Calculated properties

HSE06 run on K₂HgSe (Fm3̄m) finished: calculated energy band gap = 2.4 eV
HSE06 run on SbNbO4 (P21/c) finished: calculated energy band gap = 3.3 eV; vs observed: SbNbO4 (Pna21): band gap 3.1 eV (powder, diffuse reflectance)
DD-RSH-CAM run on rock-salt CaSe (Fm-3m), +1.5% uniaxial strain along [111], other dimensions held finished: calculated energy band gap = 3.6 eV; vs observed: unstrained CaSe (NaCl structure, Fm-3m): band gap 3.85 eV (2 K, indirect, X-Gamma)
optB88-vdW run on Pb₃Si₅ (R3m) finished: calculated energy band gap = 0.0 eV
HSE06 run on Ca₆ZrS₈ (Fm3̄m) finished: calculated energy band gap = 3.1 eV
HSE12s run on La₂Rh₂Ag (P2/m), under biaxial strain of -2.4% in the (001) plane finished: calculated energy band gap = 0.0 eV
r2SCAN+D3(BJ) run on HgB₂C₈P₈ (P3̄m1) finished: calculated energy band gap = 0.6 eV
HSE06 run on CsCl-type ScAl finished: calculated energy band gap = 0.0 eV
r2SCAN run on ScGe (Cmcm), under biaxial strain of +0.8% in the (001) plane finished: calculated energy band gap = 0.0 eV
PBEsol run on HfZrSe₃Te (P3m1), uniaxial strain ∥ [11̄00]: -1.5% finished: calculated energy band gap = 0.0 eV
HSE12s run on LaPtZn₂ (R3m) finished: calculated energy band gap = 0.0 eV
HISS+SOC run on Ba₂Rh (P3̄m1) finished: calculated energy band gap = 0.0 eV
LDA run on Lu₂SiS (R3̄m) finished: calculated energy band gap = 0.0 eV
GW (G0W0@PBE) run on CuAu-ordered Ga₀.₅Al₀.₅N, under 16 GPa finished: calculated energy band gap = 4.6 eV
PBEsol run on Zr₄V₂C₃ (P31m), keeping the Nb₄V₂C₃ lattice finished: calculated energy band gap = 0.0 eV
HISS run on Ta₂W₂Cu (I4/mmm) finished: calculated energy band gap = 0.0 eV